Simulation summary

ScLiSe2 (P-3m1)
functional: DFT-PBEsol
volume per atom: 19.8 Å³ per atom

Zn4PbS2Se3 (R3m)
functional: DFT-r2SCAN
volume per atom: 24.1 Å³ per atom

Zn3Cd2S2Te3 (R3m)
functional: MACE-MPA-0 (machine-learned potential)
volume per atom: 28.6 Å³ per atom

Pt3S (Cmcm)
functional: DFT-HSE06
volume per atom: 16.1 Å³ per atom

barium bismuthate (BaBiO3) (R3)
functional: DFT-PBEsol
volume per atom: 17.9 Å³ per atom
experimental value: BaBiO3 (C2/m): volume 16.51 Å³/atom (diffraction)

CuKH2 (C2/m)
functional: PET-OMAD-S (machine-learned potential)
volume per atom: 15.3 Å³ per atom

ZnCd2MgTe4 (R3m)
functional: DFT-r2SCAN
volume per atom: 33.2 Å³ per atom

AgPtSc2 (P4/mmm)
functional: SCAN
volume per atom: 18.4 Å³ per atom

L12 Cu3Pt, biaxially strained by -1.2% in the (001) plane
functional: MEAM (force field)
volume per atom: 12.6 Å³ per atom

RhIrW2 (P4/mmm)
functional: r2SCAN+SOC
volume per atom: 14.8 Å³ per atom

cubic tin(II) telluride
functional: DFT (LDA)
volume per atom: 30.3 Å³ per atom
experimental value: volume 31.11 Å³/atom (diffraction)

Pt5Co4 (I4/mmm)
functional: DFT-r2SCAN
volume per atom: 13.6 Å³ per atom